HfSi2N4 [No. 9], C substitutional on N (site 1 of 4), 1/16 substitution / DFT (PBE) / largest spin moment on one atom 0.294 μB
Sn4SO3, 2D sheet / SevenNet-0 (machine-learned potential) / energy of formation -1.0 eV per atom
AlB2P3 [Cmc21], neutral P-on-B antisite, 72-atom cell, from the pure elements / MACE-MPA-0+D3(BJ) (machine-learned potential) / defect formation energy 1.1 eV
SnGeSSe (11-20) surface [No. 160], 6.0 Å thick layer / PBE0@PBE / electron affinity 3.7 eV
beta-PbF2, Sb substitutional on Pb, 1/8 substitution / DFT (PBEsol) / substitution energy 2.5 eV
chalcopyrite AgInS2 (110) surface, 8.4 Å thick layer / r2SCAN meta-GGA / mean distance to the nearest neighbour 2.441 Å / distance between the film's outermost nuclei 7.155 Å / shortest distance between two atoms 2.365 Å
Ti3NbCo8 intermetallic [No. 115], neutral missing Ti atom (next to 12 Co and 4 Ti), simulation box of 24 atoms / DFT (PBEsol) / density of states within about 0.4 eV of the Fermi level 1.413 states/eV per atom
PbSbAsO6 [No. 149] / DFT (PBEsol) / volume 14 Å³ per atom
1T-NiTe2 [No. 164] / DFT (PBE) (remark: doubtful) / energy of formation -0.2 eV per atom [expt.: formation enthalpy = -21 kcal/mol (298 K)]
MoSeTe, neutral Se-on-Mo antisite in a sheet, 36-atom cell / DFT (PBE) (remark: doubtful) / ionization potential 4.7 eV
InGa2As3 [P3m1], (11-20) surface, 6.3 Å film / vdW-DF-cx (remark: doubtful: it includes the strain energy of another functional's geometry) / surface energy 0.7 J/m²
WS2 (tungsten sulfide), neutral missing W atom in a sheet, simulation box of 36 atoms / DFT-LDA / electron affinity 5.6 eV
CsSrCl3 [Cmcm] / DFT (PBE) / volume 36 Å³ per atom
α-cristobalite SiO2 / DFT (PBE) / hole mass (harmonic mean over directions) 1.784 m_e
Ta2AsP (010) surface [No. 44], 8.5 Å thick layer / RPBE / density of states within about 0.2 eV of the Fermi level 0.663 states/eV per atom
NaIO2F2 [No. 63], Pb substitutional on Na, 1/4 substitution / WC (remark: doubtful: it includes the strain energy of another functional's geometry) / substitution energy 2.5 eV
TaNbP2 (tantalum niobium phosphide) [No. 44], (010) facet, 6.6 Å thick layer / PET-OMat-S+D3(BJ) (machine-learned potential) / surface energy 3.4 J/m²
GeSi3 (11-20) surface [No. 156], 3.9 Å layer with hydrogen surface passivation / HSE06@PBE / calculated band gap 3.7 eV
HfSSe [No. 156], 2D sheet, layer count 2 / PBE0@PBE / ionization potential 6.5 eV
Li5Mg intermetallic [No. 189], (10-10) facet, 9.1 Å thick layer / DFT (PBEsol) / mean distance to the nearest neighbour 2.994 Å / distance between the film's outermost nuclei 8.053 Å / shortest distance between two atoms 2.978 Å
Zr2N2ClBr, Ta substitutional on Zr (site 1 of 2) in a sheet, 1/8 substitution / DFT (PBE) (remark: doubtful: the moment doesn't fit the electron count, so bands are partly filled on this k-mesh) / net spin moment of the cell 0.556 μB / largest spin moment on one atom 0.069 μB
gamma-AlH3 (010) surface, 11.0 Å thick layer / DFT (PBE) / electron affinity 3.4 eV
zinc-blende TiC (110) surface [No. 216], 11.6 Å thick layer / DFT (PBE) / ionization potential 3.1 eV
GeSiO4 [No. 31] / PBE+D3(BJ) / calculated band gap 2.9 eV
Rb2ClBr [P4/mmm] / DFT (PBE) / lattice constant a 4.098 Å / lattice constant c 8.203 Å / density 3.451 g/cm³ / mean distance to the nearest neighbour 3.531 Å / shortest distance between two atoms 3.511 Å
LaCu4Ni intermetallic [No. 65] / SCAN (remark: doubtful: it includes the strain energy of another functional's geometry) / energy of mixing from LaNi5 and LaCu5 in the P6/mmm structure -14.65 meV/atom
GaAlWO6 (gallium aluminum tungsten oxide) [No. 113], (100) facet, 9.2 Å thick layer / DFT (PBE) / mean distance to the nearest neighbour 1.862 Å / distance between the film's outermost nuclei 8.979 Å / shortest distance between two atoms 1.787 Å
In3PAsSb (010) surface [No. 44], 4.4 Å thick layer / r2SCAN meta-GGA / surface energy 0.4 J/m²
Ni2Al5 intermetallic [No. 194], neutral missing Ni atom (9-fold site), simulation box of 28 atoms / DFT (PBE) / density of states within about 0.4 eV of the Fermi level 0.384 states/eV per atom
cubic perovskite BaSnO3, Au substitutional on Ba, 12.5% Au-doped / DFT (PBEsol) / net spin moment of the cell 1 μB / largest spin moment on one atom 0.454 μB
wurtzite GaN [P63mc], (10-10) surface, 11.0 Å film / PBE0@PBE / calculated band gap 3.5 eV [expt.: bulk GaN (wurtzite, P63mc): band gap = 3.51 eV (2 K)]
HfTiSi2 (hafnium titanium silicide) [No. 31], (100) facet, 7.4 Å thick layer / DFT (PBE) / surface energy 1.9 J/m²